Calculated properties

Re4Ag (No. 139) by SevenNet-l3i5 (machine-learned potential) => formation enthalpy 0.25 eV per atom
SrGa2ZrO6 (R32) by r2SCAN => calculated E_g 3.76 eV
In2GeHfO7 (No. 8), +3% biaxial strain parallel to (001) by MACE-MPA-0 (machine-learned potential) => E(ε) − E(0) 15.61 meV per atom, average in-plane stress (σ_xx + σ_yy)/2 (tensile > 0) 5.561 GPa
TlAlSSe (No. 123) by PBE => elastic constant C13 44.92 GPa, elastic constant C33 52.07 GPa, elastic constant C44 17.50 GPa, polycrystalline Poisson's ratio ν (Hill average) 0.366, longitudinal wave speed c_L in a polycrystal 3.459 km/s, S-wave velocity of the polycrystalline material 1.591 km/s
Pb6SeTe5 (P-3m1), +1% uniaxial strain along [11-20] by r2SCAN => mean atomic volume 34.1 Å3/atom
Al3P2As (No. 156), -1.6% biaxial strain parallel to (0001) by PBEsol (remark: without LO-TO splitting) => highest-frequency Γ mode without LO–TO splitting 442 cm-1
zirconium germanate (ZrGeO4) (No. 13) by PBE => calculated E_g 3.33 eV
SnGeS3Se (P1) by rSCAN (remark: doubtful) => harmonic average of the effective mass of holes over crystal directions 1.013 m_0
triiron aluminide (Fe3Al) (No. 225), 5 GPa by r2SCAN (remark: doubtful; without LO-TO splitting) => highest-frequency Γ mode without LO–TO splitting 373 cm-1
ordered Sn1.5Si3.5C (No. 156), 2 GPa by PBEsol => unit cell dimension a 3.876 angstrom, c 18.82 angstrom, crystallographic density D_x 3.911 g cm⁻³, mean nearest-neighbour distance 2.238 angstrom, minimum first-shell distance around Sn 2.118 angstrom, longest Sn–neighbour distance in the first coordination sphere 2.566 angstrom
MnFeGe2 (No. 191), -0.5% biaxial strain parallel to (0001) by PBE => electronic density of states near the Fermi level (within about 0.4 eV) 0.822 states/eV per atom, spin polarisation of the electronic states near the Fermi level -14.16 %, highest spin moment of any atom 1.630 Bohr magnetons
Cu2InScO4 (No. 164), constrained to the Cu2InAlO4 lattice by SevenNet-l3i5 (machine-learned potential) => elastic constant C44 6.88 GPa, polycrystalline Poisson's ratio ν (Hill average) 0.427
ordered Ta0.5Nb0.5Sb (No. 44) by PBEsol (remark: without LO-TO splitting) => highest-frequency Γ mode without LO–TO splitting 238 cm-1
WS3 (P21/c) by r2SCAN => harmonic average of the effective mass of holes over crystal directions 1.474 m_0
SbFeO3 (No. 161) by r2SCAN => calculated E_g 1.77 eV
wurtzite GaP (P63mc), -2.4% uniaxial strain along [0001] by PBEsol => unit cell dimension a 3.847 angstrom, c 6.164 angstrom, crystallographic density D_x 4.234 g cm⁻³, mean nearest-neighbour distance 2.331 angstrom, minimum first-shell distance around P 2.331 angstrom, longest P–neighbour distance in the first coordination sphere 2.345 angstrom; vs measured: GaP (P63mc): a = 3.839, c = 6.34 Å (nanostructure, powder X-ray diffraction); unstrained GaP (zincblende, F-43m): density 4.14 g/cm³ (300 K)
Zn2SSe (P3m1) by PBEsol => formation enthalpy -0.72 eV per atom
ordered Mg0.25Cd0.5Zn0.25Te (No. 156) by r2SCAN => formation enthalpy -0.67 eV per atom
GaAlP2 (P-4m2) by PET-OMAD-S (machine-learned potential) => Voigt–Reuss–Hill shear modulus 43.53 GPa, modulus of elasticity (Hill average) 110.7 GPa, elastic constant C11 147.6 GPa, elastic constant C12 32.63 GPa, elastic constant C13 60.88 GPa, elastic constant C33 120.3 GPa
TaNbVSi6 (No. 3) by PBE => formation enthalpy -0.49 eV per atom
marcasite-type RuSb2 (Pnnm), -1% biaxial strain in the (001) plane by PET-OMat-S+D3(BJ) (machine-learned potential) (remark: without LO-TO splitting) => highest-frequency Γ mode without LO–TO splitting 266 cm-1
Zr3Nb2C5 (No. 139) by PET-MAD-S 1.6 (machine-learned potential) => bulk modulus B_0 233 GPa
W5HfCN5 (No. 156) by PBEsol => calculated E_g 0.00 eV
Ta2Nb3TiC6 (No. 6) by PET-OMat-S (machine-learned potential) => bulk modulus B_0 292 GPa